3R-WS2 (R3m), -1.2% (0001) biaxial strain
functional: vdW-DF-C09
volume: 17.1 Å³ per atom
experimental value: unstrained WS2 (R3m): volume 17.74 Å³/atom (diffraction)

FePd (R-3m)
functional: LAK
theoretical band gap: 0.00 eV

Li4TiO4 (Cmcm), +1% uniaxial strain along [001], other dimensions held
functional: PBE+U
remark: doubtful: the k-points may have missed a band edge, or a crossing of bands
mean electron effective mass: 2.22 electron masses

Cd2Zn4S3Te3 (Cm), +3% biaxial strain in the (001) plane
functional: DFT (PBE)
theoretical band gap: 0.52 eV